First-principles data

r2SCAN+rVV10 predicts that GaLiSSe (P3m1, No. 156) (under biaxial strain of +2% in the (0001) plane, other dimensions fixed) has a theoretical band gap of 0.00 eV. PET-OMat-S (machine-learned potential) gives Co3RuN (C2, No. 5) a volume of 11.0 Å³/atom. Measurements on unstrained BN (F-43m) find a volume of 5.91 Å³/atom (diffraction). optB88-vdW predicts that BN (Fmm2, No. 42) ((010) in-plane biaxial strain of -1.2%) has a volume of 8.6 Å³/atom. In experiments on unstrained Fe (bcc, Im-3m), the saturation moment per atom is 2.2 μB. PBE gives bcc Fe (Im-3m, No. 229) ((001) in-plane biaxial strain of +3%) a net magnetic moment μ of 2.32 μB per atom. LDA predicts that ordered Hg0.5Zn0.5S (P3m1, No. 156) ((0001) in-plane biaxial strain of -3.6%) has a volume of 20.8 Å³/atom. PBEsol predicts that Nb2Pb3O8 (C2, No. 5) has a hole effective mass (harmonic mean over directions) of 1.165 mₑ. PBE gives ordered Sn0.375Ge0.375Si0.25 (P3m1, No. 156) (remark: doubtful) a density of states within about 0.2 eV of the Fermi energy of 0.056 states/eV per atom. HSE06@PBE gives TaK2SbO6 (P4/mmm, No. 123) (uniaxially strained by +2% along [110]) a theoretical band gap of 2.26 eV.